DFT results

crystal; space group; method; volume [Å³ per atom]; lab value
InZrS3Cl; P21/m; r2SCAN+rVV10; 23.7; -
Br2La2NaZn5; R-3m, No. 166; r²SCAN; 22.8; -
Ac2Th2O6Te; P4/nmm; r²SCAN; 18.9; -
Cs2HgS2; Ibam; r2SCAN+rVV10; 34.8; -
Mo2ReTa5; P4/mmm, No. 123; r²SCAN; 16.8; -
LaNbO4Sr; I4mm, No. 107; r2SCAN+rVV10; 14.6; -
AuB4Cu3Se8; P-4, No. 81; r2SCAN+rVV10; 17.2; -
Al4As6Ga3Si3; R3m, No. 160; r²SCAN; 22.4; -
CsNbO6W; Cc, No. 9; HSE06; 15.7; -
BRe2Tc; Cmcm, No. 63; r²SCAN; 12.2; -
CsSe3YZn; Cmcm, No. 63; r2SCAN+rVV10; 29.7; volume 29.82 Å³/atom (153 K, diffraction)
CHf4N3; Cmmm, No. 65; r²SCAN; 11.8; -